How well do first-principles methods describe EuCo2Al9 (P6/mmm)?

Lattice constant c: calculated: PBE 3.878 Å; PBE+U 3.899 Å | experiment: 3.898 Å (293 K, diffraction)
Lattice constant a: calculated: PBE 7.877 Å; PBE+U 7.884 Å | experiment: 7.865 Å (293 K, diffraction)
Volume: calculated: MACE-MPA-0 (machine-learned potential) 17.44 Å³/atom; PBE 17.37 Å³/atom; r2SCAN 17.12 Å³/atom; PBE+U 17.49 Å³/atom; PET-OMat-S (machine-learned potential) 17.41 Å³/atom | experiment: 17.40 Å³/atom (293 K, diffraction)